Calculations on NbCrN [P4/nmm] with PET-OMAD-S (machine-learned potential) yield a volume of 11 A^3/atom. In the lab, NbCrN (P4/nmm) shows a volume of 11.36 Å³/atom (diffraction).

With GGA-PBEsol, we obtain for Cu substituting for Mg in Mg4SiGe [P4/mmm] (1 in 16) (remark: doubtful: it includes the strain energy of another functional's geometry) an energy of substitution of 1.3 eV.

Calculations on AgCuAl [R3m] with PET-MAD-S 1.6 (machine-learned potential) yield a formation energy from the elements of 0.0 eV atom⁻¹.

Calculations on PZT 50/50 [P4mm] with GGA-PBE yield a lattice parameter a of 5.672 Å, a lattice parameter c of 4.434 Å, a theoretical density of 7.560 g/cc, an average nearest-neighbor distance of 2.047 Å and a mean Pb–neighbor distance (4 nearest neighbors) of 2.534 Å.

With PET-MAD-S 1.6 (machine-learned potential), we obtain for a neutral missing Sb atom (next to 4 Ga) in InGa2AsSb2 [P3m1] (24-atom cell, from the pure elements) a ΔE_f of 3.3 eV.

With PBE+D3(BJ), we obtain for a two-dimensional crystal of HfZrSe4 [P2_1/m] (1 layer) an average nearest-neighbor distance of 2.677 Å, a thickness excluding van der Waals radii of 3.189 Å, a lattice parameter a of 3.756 Å and a lattice constant b of 12.94 Å.

With GGA-PBEsol, we obtain for AgCuGa2O4 [P-6m2] a lattice parameter a of 2.981 Å, a lattice parameter c of 11.89 Å, a theoretical density of 6.803 g/cc, an average nearest-neighbor distance of 1.949 Å and a separation of the closest pair of atoms of 1.844 Å.

Calculations on the (11-20) face of PdNiSi4 [R-3m] (3.9 Å film) with r²SCAN yield a density of states within about 0.2 eV of the Fermi energy of 0.321 states/eV per atom.

Calculations on a neutral missing Si atom (site 3 of 5) in SnSi5C4Ge2 [P3m1] (36-atom cell) with GGA-PBE yield a maximum host-atom displacement of 0.419 Å.

Calculations on a F atom occupying an O lattice site (4-fold site) in BaPbZr2O6 [Pmm2] (16.7% F) with GGA-PBEsol yield a computed width of the largest electronic gap close to E_F of 2.220 eV and a computed HOMO-LUMO energy gap ΔE_HL of 0.000 eV.

With r²SCAN+D3(BJ), we obtain for the neutral Al self-interstitial in GaAl2As3 [Imm2] (30-atom cell, from the pure elements) (remark: doubtful: it includes the strain energy of another functional's geometry) a ΔE_f of 3.9 eV.

Calculations on the (11-20) face of MgCdTe2 [R3m] (9.2 Å film) with PBE+D4 (remark: doubtful: it includes the strain energy of another functional's geometry) yield a surface energy of 0.4 J m⁻².